Calculated properties

tetragonal Ag2SrSe2 (space group I4/mmm) was studied in DFT-r2SCAN, where its m_e* equals 0.13 m₀. Within DFT-r2SCAN, orthorhombic SnGaAg2Sr (space group Imm2) is found to have a volume per atom of 23.5 A^3/atom. stannite-type HgCu2GeS4 (-0.75% uniaxial strain along [110]) was studied in DFT-r2SCAN, where its lattice constant a equals 5.486 Å, its unit-cell edge length c equals 10.55 Å, its crystal density equals 5.530 g cm⁻³, its average nearest-neighbor distance equals 2.302 Å, its minimum first-shell coordination distance d_min of Cu equals 2.296 Å and its maximum first-shell bond length around copper equals 2.297 Å. As measured, unstrained HgCu2GeS4 (I-42m) has a = 5.487, c = 10.542 Å (diffraction). As measured, unstrained HgCu2GeS4 (low-temperature tetragonal, I-42m) has a density of 5.5339 g/cm³ (calculated from X-ray cell). Within PET-OMAD-S (machine-learned potential), orthorhombic W3VN4 (space group Amm2) is found to have a Hill shear modulus of 146.8 GPa, an E_VRH of 386.8 GPa, a Hill-averaged Poisson ratio of 0.317, a polycrystalline longitudinal sound velocity of 6.237 km s⁻¹, a shear sound speed (polycrystalline) of 3.228 km s⁻¹ and a θ_D^el of 504.5 K. Within PET-OMat-S (machine-learned potential), rhombohedral Sn3Ge3C4 (space group R3m) (remark: without LO-TO splitting) is found to have a highest-frequency Γ mode without LO–TO splitting of 850 cm^-1. Within DFT-HSE06, Pb2SeS (space group C2/m) is found to have a volume per atom of 28.0 A^3/atom. hexagonal AuNiBa2As2 (space group P-6m2) was studied in PBEsol+DMFT, where its largest screened d-shell local moment in the paramagnetic phase equals 0.478 Bohr magnetons, its max. instantaneous d moment equals 1.004 Bohr magnetons and its QP mass enhancement equals 2.408. triclinic AlGaZnS3O (space group P1) was studied in DFT-PBEsol, where its polycrystalline longitudinal sound velocity equals 5.346 km s⁻¹, its shear sound speed (polycrystalline) equals 2.964 km s⁻¹ and its θ_D^el equals 372.3 K.